InBAl2Sb4 (Pm); PET-OMat-S+D3(BJ) (machine-learned potential); volume: 27.3 Å³/atom
TaVO5 (tantalum vanadium oxide) (P2/m, #10), under 5 GPa; LDA; volume: 11.4 Å³/atom [experiment: TaVO5 (Pnma) at ambient pressure: volume 16.19 Å³/atom (diffraction)]
Ca4SeTe3 (P-4m2, #115); PET-OMAD-S (machine-learned potential); volume: 35.8 Å³/atom
La2FeScO6 (lanthanum iron scandium oxide) (P4/mmm, #123), under 10 GPa; GGA-PBE; volume: 11.8 Å³/atom
In3GaTe2S2 (P3m1, #156), -0.75% equibiaxial strain in (0001); optB88-vdW; volume: 30.5 Å³/atom
Ge2Sc2Te5 (P-3m1, #164); r2SCAN+rVV10; volume: 28.5 Å³/atom
ZrTi3Si4 (zirconium titanium silicide) (Pm, #6), +1% equibiaxial strain in (100); PET-OMAD-S (machine-learned potential); volume: 15.5 Å³/atom
Sn2CSi (P3m1, #156), -1.2% strain applied along the [0001] axis; GGA-PBE; volume: 21.7 Å³/atom
ScInN2 (scandium indium nitride) (Cm, #8), -0.75% strain applied along the [010] axis; BLYP; volume: 12.8 Å³/atom
PtAgCuAl intermetallic (Pmmm, #47); SevenNet-l3i5 (machine-learned potential); volume: 14.8 Å³/atom
full-Heusler NbFe2Al; optB86b-vdW; volume: 12.8 Å³/atom
Mn3Ru3Ge2 (manganese ruthenium germanide) (Amm2, #38); r2SCAN+rVV10 (remark: doubtful); volume: 13.8 Å³/atom
GePb4C4Sn (Imm2, #44); MACE-MPA-0 (machine-learned potential); volume: 20.4 Å³/atom
TlSe-type thallium indium diselenide; GGA-PBE; volume: 29.9 Å³/atom [experiment: volume 27.77 Å³/atom (diffraction)]
PtAu intermetallic (R-3m, #166); optB88-vdW; volume: 16.8 Å³/atom
Na4CaCS (P-6m2); SevenNet-l3i5 (machine-learned potential); volume: 21.6 Å³/atom
2H-silicon carbide, -0.75% equibiaxial strain in (10-10); PBEsol+D3(BJ); volume: 10.1 Å³/atom [experiment: unstrained SiC (P63mc): volume 10.34 Å³/atom (diffraction)]
SnSi3C4 (P-43m), -1.6% uniaxial strain along [111]; MACE-MPA-0 (machine-learned potential); volume: 11.6 Å³/atom
Ga2PSb (R3m); PET-OMat-S (machine-learned potential); volume: 25.3 Å³/atom
Cs3Mn2O2F7 (C2/c, #15); PBE+U; volume: 19.6 Å³/atom
CuCrS2 (R3m), +2% biaxial strain in the (0001) plane; MACE-MPA-0 (machine-learned potential); volume: 17.1 Å³/atom [experiment: unstrained CuCrS2 (R3m): volume 16.20 Å³/atom (4 K, diffraction)]
GaAlPSb (Pmm2, #25), +1% equibiaxial strain in (010); r²SCAN; volume: 24.9 Å³/atom
Ba2TiSnO6 (barium titanium tin oxide) (P4/mmm, #123), +1% equibiaxial strain in (001); MACE-MPA-0 (machine-learned potential); volume: 14.0 Å³/atom
SrPd2As2 (strontium palladium arsenide) (I4/mmm, #139); LAK; volume: 20.8 Å³/atom
BiBa2NbO6 (bismuth barium niobium oxide) (P4/mmm, #123); SevenNet-l3i5 (machine-learned potential); volume: 16.4 Å³/atom
Sc3Ga2N5 (C2/m), -1.5% biaxial strain in the (001) plane; GGA-PBEsol; volume: 10.4 Å³/atom
HfZr4N5 (hafnium zirconium nitride) (R-3m, #166), -1% equibiaxial strain in (0001); GGA-PBE; volume: 11.9 Å³/atom
Ti4FeBSi (Cmc21, #36); GGA-PBE; volume: 13.5 Å³/atom
MgSnO2 (magnesium tin oxide) (P4mm, #99); LDA; volume: 16.7 Å³/atom
SnGeSeTe (R3m); LDA; volume: 26.6 Å³/atom
GaAlP2 (Pmc21); GGA-PBEsol; volume: 20.3 Å³/atom
B2 cobalt aluminide; PET-OMat-S (machine-learned potential); volume: 11.6 Å³/atom